{"compound": "niobium indium carbide MAX phase", "space_group": "P63/mmc, No. 194", "system": "+1.5% biaxial strain in the (11-20) plane", "method": "PBEsol", "density of states within about 0.2 eV of the Fermi energy [states/eV per atom]": 0.456, "strain energy [meV atom⁻¹]": 7.170, "average of the two in-plane principal stresses (tension taken as positive) [GPa]": 5.116}
{"compound": "Hf4Ti4CN7", "space_group": "Amm2, No. 38", "system": "at 10 GPa", "method": "PET-MAD-S 1.6 (machine-learned potential)", "volume [Å³ per atom]": 10.4}
{"compound": "PbCdI4", "space_group": "P2/m", "method": "rev-vdW-DF2", "computed E_g (direct) [eV]": 2.341}
{"compound": "α-lanthanum sulfide", "method": "LDA", "volume [Å³ per atom]": 23.6, "expt.": "volume 25.78 Å³/atom (diffraction)"}
{"compound": "WMo3S4Se4", "space_group": "Cm", "system": "+4.5% uniaxial strain along [001], other dimensions held", "method": "MACE-MPA-0+D3(BJ) (machine-learned potential)", "strain energy [meV atom⁻¹]": 17.62, "uniaxial stress σ (positive in tension) [GPa]": 6.354}
{"compound": "ordered KSnAs0.5Sb0.5", "space_group": "P3m1, No. 156", "system": "+1% uniaxial strain along [1-100]", "method": "PBE", "computed E_g (direct) [eV]": 0.409}
{"compound": "PbZrMn2O6", "space_group": "R3, No. 146", "method": "PBE", "largest atomic spin magnetic moment [μ_B]": 4.091}
{"compound": "VGa3Li3O8", "space_group": "C2/m, No. 12", "method": "PBE+U", "volume [Å³ per atom]": 9.9}
{"compound": "AuNaCl2", "space_group": "P4/mmm, No. 123", "method": "WC", "remark": "without LO-TO splitting", "top zone-centre optical mode [cm⁻¹]": 235}
{"compound": "CdHgBe2Se4", "space_group": "P3m1", "method": "PBE", "enthalpy of formation [eV per atom]": -0.49}
{"compound": "HgBa2Ca2Pd3O8", "space_group": "P4/mmm", "method": "r²SCAN+rVV10", "density of states within about 0.4 eV of the Fermi energy [states/eV per atom]": 0.193}
{"compound": "Ti2CaO5", "space_group": "Pmmn, No. 59", "system": "at 5 GPa", "method": "PBE+rVV10L", "remark": "doubtful", "electron effective mass m* [m_0]": 1.13}